First-principles data

According to HSE06, the (001) surface of CaGa2Al (space group Pnma) (16.7 Å film) (remark: doubtful: it includes the strain energy of another functional's geometry) has a surface energy σ of 0.9 J/m². According to PBEsol+DMFT, CoNiPt2 (space group P4/mmm) has a max. long-lived d moment (PM state) of 1.448 μ_B, a max. d-shell μ_inst of 1.857 μ_B and a quasiparticle mass enhancement factor m*/mb of 2.597. According to PBEsol, Bi on the Hg site (Bi_{Hg}) in HgMgS3Zn (space group C2) (1 in 5) (remark: doubtful: it relaxed to a cell whose proportions differ from the given one's by over 8%) has a substitution energy E_sub of 1.5 eV. At the r²SCAN level, Cr on the vanadium site (Cr_{V}) in V2W (space group Fd-3m) (1 in 16) shows a unit-cell edge length a of 6.949 Å, a mean distance between the dopant and its 6 nearest neighbours of 2.425 Å and a change in cell volume per atom of -0.547 %. At the r²SCAN level, a neutral Zr-on-Sc antisite (site 3 of 4) in Sc9ZrAl2 (space group P4/mmm) (24-atom cell) shows an average nearest-neighbor outward relaxation at the defect site of -0.026 Å and a maximum host-atom displacement Δr_max of 0.040 Å. At the r²SCAN level, Ni on the Nb site (Ni_{Nb}) in strontium aluminum niobate (space group Fm-3m) (1 in 4) shows a substitution energy E_sub of 9.8 eV. At the r²SCAN level, the (010) surface of W7Ag (space group Cmmm) (4.4 Å film) shows a mean nearest-neighbour (NN) spacing of 2.614 Å, a height difference between the highest and lowest nuclei in the film of 2.487 Å and a shortest nearest-neighbor distance of 2.449 Å. According to HSE06, a neutral Cl-on-Zr antisite in a sheet of ZrCl (36-atom cell, Zr-rich) (remark: doubtful: it includes the strain energy of another functional's geometry) has a formation energy E_f of 3.1 eV. At the PBEsol level, FePRe (space group Pnma) shows a bulk modulus of 318 GPa. According to r²SCAN, Co3MnNi6 (space group P21/m) has an average distance from Co to its 12 nearest neighbors of 2.476 Å. At the r2SCAN+rVV10 level, a neutral P vacancy in SrPt3P (space group Pm) (30-atom cell, from the pure elements) shows a formation energy E_f of 2.5 eV. At the PBEsol level, a vacancy-ordered double perovskite cesium tellurium chloride(111) slab (space group Fm-3m) (6.0 Å film) shows a computed electronic band gap of 2.7 eV. When bulk Cs2TeCl6 (Fm-3m) is measured, the optical gap is 2.51 eV (powder, optical absorption edge).